Calculated properties

Mg₃MnTe₄ in P4̄m2, neutral manganese interstitial, 32-atom cell, from the pure elements by MACE-MPA-0 (machine-learned potential) => E_f 2.24 eV
NaNCO(112̄0) in R3m, 3.5 Å film by DFT-PBEsol => EA 1.65 eV
RhSi(001) in P2₁/c, 5.1 Å film by RPBE => density of electronic states g(E) within roughly 0.2 eV on either side of the Fermi level 0.452 states/eV per atom
ordered Sc₀.₈Al₀.₂N(100) in C2/m, 18.2 Å film by PET-OMat-S (machine-learned potential) => surface energy γ 3.04 J m-2
PtIr(112̄0) in R3̄m, 6.9 Å film by DFT-PBE (remark: doubtful: it includes the strain energy of another functional's geometry) => surface energy γ 2.29 J m-2
zinc-blende InSb(110), 13.8 Å film by PET-MAD-S 1.6+D3(BJ) (machine-learned potential) => surface energy γ 0.58 J m-2
epsilon-TaN in P6̄2m by DFT-PBEsol => formation energy from the elements -1.33 eV per atom; vs experiment: TaN (phase not stated): formation enthalpy = -252.3 kJ/mol (298 K)
NbW₄ in R3̄m, tantalum on the niobium site, 14.3% Ta by DFT-PBE => density of electronic states g(E) within roughly 0.4 eV on either side of the Fermi level 0.424 states/eV per atom
CoPtGe₂(100) in Pmn2₁, 3.6 Å film by DFT-PBE => calculated energy band gap 0.00 eV
WSe₂, isolated sheet by DFT-HSE06 => E_vac − E_VBM 5.52 eV
Ge₈S₄TeSe₃ in Cm by DFT (LDA) => direction-averaged hole mass mh (harmonic mean) 0.871 m0
In₃PAsSb(112̄0) in P3m1, 8.7 Å film by SevenNet-0 (machine-learned potential) => surface energy γ 0.35 J m-2
α-quartz SiO₂(0001) in P3₂21, 7.3 Å film by RPBE (remark: doubtful: it includes the strain energy of another functional's geometry) => surface energy γ 2.16 J m-2; vs experiment: SiO2 (quartz, P3121): mean surface energy = 0.78 J/m² (powder)
tetrataenite (NiFe), (110)-oriented surface, 8.7 Å film by DFT-r2SCAN => vacuum work function 4.58 eV
InGa₂PSb₂(010) in Imm2, 6.4 Å film by PET-OMat-S (machine-learned potential) => surface energy γ 0.49 J m-2
NaBiF6 in Fm-3m by SevenNet-0 (machine-learned potential) => cell volume per atom 20.1 A^3/atom; vs experiment: NaBiF6 (R-3): volume = 16.36 Å³/atom (diffraction)
Mo₂S₂SeTe in Pm, isolated sheet, 1 layer by SevenNet-0+D3(BJ) (machine-learned potential) => formation energy from the elements -0.67 eV per atom
CoNiSi₂(001) in P2₁, 13.4 Å film by optB86b-vdW => density of electronic states g(E) within roughly 0.2 eV on either side of the Fermi level 0.493 states/eV per atom
ordered Si₀.₅Sn₀.₅ in Pmma by DFT-PBE => lattice parameter along the a axis 4.211 Å, b-axis length 4.297 Å, unit-cell parameter c 6.126 Å, crystallographic density Dx 4.398 g/cm^3, mean nearest-neighbour (NN) spacing 2.542 Å, mean bond length at the Sn site for 4-fold coordination 2.710 Å
shandite Co₃In₂S₂, neutral hydrogen at an interstitial site, 28-atom cell, from the pure elements by DFT-PBE (remark: doubtful: it includes the strain energy of another functional's geometry) => E_f 0.12 eV
InCu3O2 in R-3m, (0001) surface, 13.0 Å film by DFT-PBEsol => EA 4.13 eV
Cd₁₂S₁₀TeSe in P1 by DFT (LDA) => direction-averaged hole mass mh (harmonic mean) 0.256 m0
BiSbS₃ in Cm by PBE+D3(BJ) => effective mass of electrons 0.23 m0
BeCdSSe(112̄0) in R3m, 5.8 Å film by DFT-PBE (remark: doubtful: it includes the strain energy of another functional's geometry) => surface energy γ 0.31 J m-2
InS in R3m, sheet, 2 layers by PBE+D3(BJ) => calculated energy band gap 1.36 eV; vs experiment: bulk InS (orthorhombic, Pnnm): band gap = 1.9 eV
Cu₂InAlO₄ in P3̄m1 by PBEsol+U (remark: doubtful) => direction-averaged hole mass mh (harmonic mean) 2.381 m0
Mn₂PtNi in Cmmm by DFT-PBE => density of electronic states g(E) within roughly 0.4 eV on either side of the Fermi level 0.643 states/eV per atom, spin polarization around the Fermi energy -20.31 %, highest spin moment of any atom 3.584 μ_B
ordered LiBr₀.₂₅Cl₀.₇₅ in Pm3̄m by DFT-PBE (remark: doubtful) => direction-averaged hole mass mh (harmonic mean) 1.316 m0
InGaS₃ in Cc by HSE06@PBE => calculated minimum direct band gap 2.310 eV; vs experiment: InGaS3 (P61): band gap = 2.73 eV (imaging spectroscopic ellipsometry)
beta-Y₂Si₂O₇(110), 16.1 Å film by DFT-PBEsol => surface energy γ 1.05 J m-2
PtSTe in P3m1 by DFT-PBEsol => density of electronic states g(E) within roughly 0.2 eV on either side of the Fermi level 0.270 states/eV per atom, mean carrier speed at the Fermi energy 4.949 10⁵ m/s
BaPbF6 in R-3m, neutral Pb interstitial, under +1.6% of biaxial strain in the (0001) plane, 24-atom cell by HSE06@PBE => calculated largest gap near EF 4.006 eV, calculated energy gap between occupied and unoccupied states 4.006 eV